First-principles data

Crystal  Space group  Functional  Result  expt.
monoclinic C₁₀H₈Cl₂Fe  C2/c  r²SCAN+rVV10  effective mass of electrons 1.80 m0  -
tetragonal AuCuGe  P4/nmm  DFT-r2SCAN  ω_p 7.93 eV; root-mean-square Fermi velocity 10.7 ×10⁵ m/s; product of electrical resistivity ρ and carrier mean free path λ 8.67 ×10⁻¹⁶ Ω m²; smallest intraband plasma frequency 7.26 eV; max. plasma freq. 8.25 eV; figure of merit ρλ along the optimal transport axis 8.11 ×10⁻¹⁶ Ω m²  -
InSnMoO6  P42nm  r²SCAN+U  abs(m_spin) on Mo (SOC) 0.56 μB  -
tetragonal Al₄ZnAu₃Sr₂  P-4m2  DFT-r2SCAN  DOS(E_F) 0.41 per eV per atom  -
triclinic C₆H₁₂CuN₆O₁₀  P-1  r²SCAN+U+rVV10  average volume per atom 8.9 A^3/atom  volume 9.22 Å³/atom (120 K, diffraction)
Pb3Se2Cl2  C2/m  r²SCAN shifted to the HSE06 gap + SOC  computed offset of the absorption onset above the band gap 0.02 eV; direct absorption edge (α = 10 μm⁻¹) 2.06 eV; α_direct at λ = 589 nm 14 per μm; ideal PCE at 0.5 μm absorber thickness (direct transitions only) 31.9 %  -
orthorhombic RhAsS  Pmn2₁  DFT-r2SCAN  principal EFG component V_zz at the S site 8.49 ×10²¹ V/m²; η of the EFG at S 0.73; absolute value of the nuclear quadrupole coupling constant of sulfur 14.3 MHz; position of the highest-frequency peak in the sulfur NQR spectrum 7.73 MHz  -
rhombohedral Cr₂Ba₃S₆  R-3c  DFT-r2SCAN  average Bader volume of Ba 25.9 Å3; average Bader volume of Cr 10.4 Å3; average Bader volume of S 27.3 Å3  -
trigonal Cu₂LaBaSi₂  P-3m1  DFT-r2SCAN  average Ba Bader charge 1.24 e; average La Bader charge 1.56 e; average Cu Bader charge -0.49 e; average Si Bader charge -0.91 e  -
triclinic VYSeS₃  P-1  r²SCAN+rVV10  per-atom electron population of the occupied Y(4d) states 1.8; per-atom electron population of the occupied V(3d) states 3.7; occupied V 3d band centre relative to the VBM -2.57 eV; per-atom electron population of the occupied Se(4p) states 4.4; occupied Se 4p band centre relative to the VBM -1.61 eV; per-atom electron population of the occupied S(3p) states 4.5  -
tetragonal CuRhNb  I4mm  DFT-r2SCAN  ΔE_f -0.25 eV atom⁻¹  -
quaternary Heusler GaCoFeCr  -  r²SCAN + SOC  magnetization due to electron spin 0.48 T  saturation moment per atom 0.5175 μB (cubic quaternary Heusler, LiMgPdSn type, 8 K, magnetisation isotherm)
cubic Ga₂Ru₃Y₅  I2₁3  DFT-r2SCAN  ratio of absorption cross-section to particle volume for a small sphere suspended in water at wavelengths of 400 to 700 nm 11 μm²/μm³; ratio of absorption cross-section to particle volume for a small sphere suspended in water at wavelengths of 700 to 1350 nm 4.5 μm²/μm³  -
Mg2NbNi3Sb3  Cc  DFT-r2SCAN  effective mass of electrons 1.10 m0  -
monoclinic Sc₃I₇Cl  Cm  r²SCAN+rVV10  average Bader volume of Sc 11.7 Å3; average Bader volume of I 45.5 Å3; average Bader volume of Cl 31.9 Å3  -
monoclinic Th₂KRb₃Se₆  C2/m  r²SCAN+rVV10  absolute value of the nuclear quadrupole coupling constant of thorium 1090 MHz; position of the highest-frequency peak in the thorium NQR spectrum 309 MHz  -
tetragonal Rh₆RuFe  P4/mmm  DFT-r2SCAN  average Bader volume of Fe 10.1 Å3; average Bader volume of Ru 13.3 Å3; average Bader volume of Rh 14.2 Å3  -
tetragonal Sn₄PdRh₃Ca₂  P-4m2  DFT-r2SCAN  C11 117 GPa; C12 70.6 GPa; C13 100 GPa; C33 130 GPa; C44 16.9 GPa; C66 5.8 GPa  -
Mg6Ag5Au  Cmmm  DFT-r2SCAN  DOS(E_F) 0.26 per eV per atom  -
triclinic CuCoLa₃  P-1  DFT-r2SCAN  net magnetization 0.00 μB per atom  -
tetragonal RuMnCaAs₂  I-4m2  DFT-r2SCAN  bulk modulus B 73 GPa  -
cubic FeGdBa₂O₆  Fm-3m  r²SCAN+U  ΔE_f -2.68 eV atom⁻¹  -
monoclinic KCuH₂Se₂O₆Cl  P2/c  DFT-r2SCAN  H–O nearest-neighbor distance 1.00 Å; Se–O nearest-neighbor distance 1.70 Å; Cu–O nearest-neighbor distance 1.96 Å; Cu–Cl nearest-neighbor distance 2.62 Å; K–O nearest-neighbor distance 2.77 Å  -
trigonal NbNaRbCl₆  P-31c  r²SCAN+rVV10  per-atom electron population of the occupied Rb(4p) states 6.0; occupied Rb 4p band centre relative to the VBM -10.77 eV; per-atom electron population of the occupied Nb(4d) states 3.5; per-atom electron population of the occupied Cl(3p) states 5.5; occupied Cl 3p band centre relative to the VBM -3.77 eV  -
orthorhombic MnBi₂SbO₈  Cmmm  r²SCAN+U  Bi 6s PDOS at E_F (states/eV/Bi atom) 0.30; Bi 6p PDOS at E_F (states/eV/Bi atom) 0.010; Mn 3d PDOS at E_F (states/eV/Mn atom) 0.11; Sb 5s PDOS at E_F (states/eV/Sb atom) 0.010; Sb 5p PDOS at E_F (states/eV/Sb atom) 0.036; O 2p PDOS at E_F (states/eV/O atom) 0.18  -
tetragonal CuAgLa₂O₂S₂  P-4m2  r²SCAN shifted to the HSE06 gap  long-wavelength index of refraction 2.46; ε_∞ 6.05; index of refraction n for 589 nm light 2.60; long-wavelength Δn 0.044; birefringence (λ = 589 nm) 0.064; direct absorption edge (α = 1 μm⁻¹) 2.66 eV  -
orthorhombic ZnIr₂Zr₂  Immm  DFT-r2SCAN  ρλ product along the least favorable axis 18.2 ×10⁻¹⁶ Ω m²  -
rhombohedral Y₂CBr₂  R-3m  DFT-HSE06  computed minimum direct band gap 1.66 eV; computed band gap including spin-orbit coupling 1.55 eV  -
rhombohedral ZrMgN₂  R-3m  DFT-r2SCAN  bulk modulus B 190 GPa  -
Sr2AgGa3  Fmmm  DFT-r2SCAN  per-atom electron population of the occupied Ag(4d) states 9.8; barycentre of the filled part of the Ag 4d band referenced to the Fermi energy -4.95 eV; per-atom electron population of the occupied Ga(4s) states 1.3; barycentre of the filled part of the Ga 4s band referenced to the Fermi energy -6.22 eV; per-atom electron population of the occupied Ga(4p) states 2.7; barycentre of the filled part of the Ga 4p band referenced to the Fermi energy -1.95 eV  -
monoclinic BiNa₄H  C2/m  r²SCAN+rVV10  Na–H nearest-neighbor distance 2.32 Å; Na–Bi nearest-neighbor distance 3.20 Å  -
monoclinic Ta₂ScS₆  C2/m  r²SCAN+rVV10  bulk modulus B 41 GPa  -